We ran GGA-PBEsol on AuYO₂ (No. 194) ([112̄0] axis strained uniaxially by +3%) and found that its lattice parameter c is 11.87 Å, its volumetric mass density is 8.043 g/cc, its average distance from each atom to its closest neighbor is 2.068 Å, its smallest first-neighbour distance of yttrium is 2.258 Å, its distance from Y to its farthest first-shell neighbor is 2.287 Å and its ⟨ε⊥⟩ is -0.735 %. We ran r²SCAN on BaIrF₆ (barium hexafluoroiridate(IV)) (No. 166) ([112̄0] axis strained uniaxially by -1.5%) and found that its lattice parameter c is 7.280 Å, its volumetric mass density is 6.297 g/cc, its average distance from each atom to its closest neighbor is 2.052 Å, its smallest first-neighbour distance of iridium is 1.945 Å, its distance from Ir to its farthest first-shell neighbor is 1.957 Å and its ⟨ε⊥⟩ is 0.560 %. When Cr₂Sc₂Ba₃As₂O₅ (No. 139) (ε_biax = -1% in the (100) plane) is calculated with r²SCAN, the lattice parameter c is 28.67 Å, the volumetric mass density is 5.566 g/cc, the average distance from each atom to its closest neighbor is 2.344 Å, the smallest first-neighbour distance of arsenic is 2.537 Å, the distance from As to its farthest first-shell neighbor is 2.556 Å and the out-of-plane strain normal to (100) is 0.997 %. We ran HSE on BaFe4O7 (P63/m) (+2.25% uniaxial strain along [1-100]) (remark: not the ground state) and found that its lattice parameter c is 13.78 Å, its volumetric mass density is 4.829 g/cc, its average distance from each atom to its closest neighbor is 1.979 Å, its smallest first-neighbour distance of iron is 1.868 Å, its distance from Fe to its farthest first-shell neighbor is 2.093 Å and its ⟨ε⊥⟩ is -0.747 %. Experimentally, unstrained BaFe4O7 (P63/m) has a = 5.16, c = 13.811 Å (diffraction). We ran r²SCAN on InTi₂N (No. 160) (ε_biax = -4.5% in the (112̄0) plane) and found that its lattice parameter c is 20.25 Å, its volumetric mass density is 6.875 g/cc, its average distance from each atom to its closest neighbor is 2.231 Å, its smallest first-neighbour distance of indium is 2.872 Å, its distance from In to its farthest first-shell neighbor is 3.172 Å and its out-of-plane strain normal to (112̄0) is 3.532 %. In the lab, unstrained InTi2N (hexagonal, P63/mmc) shows a density of 6.54 g/cm³ (X-ray density). When Mg₂SeS (No. 115) ([100] axis strained uniaxially by -2%) is calculated with HSE, the lattice parameter c is 5.875 Å, the volumetric mass density is 2.738 g/cc, the average distance from each atom to its closest neighbor is 2.483 Å, the smallest first-neighbour distance of selenium is 2.546 Å, the distance from Se to its farthest first-shell neighbor is 2.553 Å and the ⟨ε⊥⟩ is 0.656 %. When CO₂ (carbon dioxide) (No. 136) is calculated with r2SCAN+rVV10, the lattice parameter c is 4.602 Å, the volumetric mass density is 1.806 g/cc, the average distance from each atom to its closest neighbor is 1.161 Å and the minimum C–neighbor distance d_min is 1.161 Å. Measurements on CO2 (solid, Pa-3) find a density of 1.56 g/cm³ (solid). We ran r2SCAN+D3(BJ) on Al₄Se₃S (No. 156) (remark: doubtful) and found that its lattice parameter c is 16.26 Å. We ran r²SCAN on Sr5Ag (P4/mmm) (-2% biaxial strain in the (100) plane) and found that its lattice parameter c is 16.36 Å, its volumetric mass density is 3.358 g/cc, its average distance from each atom to its closest neighbor is 3.707 Å, its smallest first-neighbour distance of strontium is 3.406 Å, its distance from Sr to its farthest first-shell neighbor is 4.290 Å and its out-of-plane strain normal to (100) is 0.720 %. We ran HSE on Bi₂O₂Se (bismuth oxyselenide) (No. 139) ([100] axis strained uniaxially by +0.75%) and found that its lattice parameter c is 12.22 Å, its volumetric mass density is 9.525 g/cc, its average distance from each atom to its closest neighbor is 2.501 Å, its smallest first-neighbour distance of selenium is 3.287 Å, its distance from Se to its farthest first-shell neighbor is 3.904 Å and its ⟨ε⊥⟩ is -0.223 %. In the lab, unstrained Bi2O2Se (tetragonal layered, I4/mmm) shows a = 3.88, c = 12.16 Å. We ran GGA-PBEsol on Fe₃B (triiron boride) (No. 121) (ε_biax = -1.2% in the (100) plane) and found that its lattice parameter c is 4.095 Å, its volumetric mass density is 8.154 g/cc, its average distance from each atom to its closest neighbor is 2.101 Å, its smallest first-neighbour distance of iron is 2.085 Å, its distance from Fe to its farthest first-shell neighbor is 2.778 Å and its out-of-plane strain normal to (100) is 1.080 %. As measured, unstrained Fe3B (tetragonal, I-4) has a density of 7.3 g/cm³ (theoretical density). We ran r²SCAN on RhRb₃O₄ (No. 139) ([100] axis strained uniaxially by -1%) and found that its lattice parameter c is 7.341 Å, its volumetric mass density is 4.494 g/cc, its average distance from each atom to its closest neighbor is 2.246 Å, its smallest first-neighbour distance of oxygen is 1.853 Å, its distance from O to its farthest first-shell neighbor is 1.853 Å and its ⟨ε⊥⟩ is 0.337 %. When Mo₂O₃ (molybdenum(III) oxide) (No. 167) ([112̄0] axis strained uniaxially by -1%) is calculated with r²SCAN, the lattice parameter c is 16.86 Å, the volumetric mass density is 7.618 g/cc, the average distance from each atom to its closest neighbor is 2.049 Å, the smallest first-neighbour distance of oxygen is 2.049 Å, the distance from O to its farthest first-shell neighbor is 2.129 Å and the ⟨ε⊥⟩ is 0.284 %. We ran r²SCAN on CdHg3Zn4Se8 (P3m1) (+0.8% biaxial strain in the (10-10) plane) and found that its lattice parameter c is 27.80 Å, its volumetric mass density is 6.386 g/cc, its average distance from each atom to its closest neighbor is 2.531 Å, its smallest first-neighbour distance of mercury is 2.641 Å, its distance from Hg to its farthest first-shell neighbor is 2.656 Å and its out-of-plane strain normal to (101̄0) is -0.811 %. When Y3ScO6 (R-3) (+0.75% biaxial strain in the (10-10) plane) is calculated with HSE, the lattice parameter c is 11.04 Å, the volumetric mass density is 4.779 g/cc, the average distance from each atom to its closest neighbor is 2.157 Å, the smallest first-neighbour distance of oxygen is 2.108 Å, the distance from O to its farthest first-shell neighbor is 2.350 Å and the out-of-plane strain normal to (101̄0) is -0.580 %. We ran r²SCAN on Ca2Cu2ZnO2S2 (I4/mmm) (-3% biaxial strain in the (100) plane) and found that its lattice parameter c is 16.57 Å, its volumetric mass density is 4.857 g/cc, its average distance from each atom to its closest neighbor is 2.221 Å, its smallest first-neighbour distance of oxygen is 1.901 Å, its distance from O to its farthest first-shell neighbor is 2.002 Å and its out-of-plane strain normal to (100) is 2.182 %.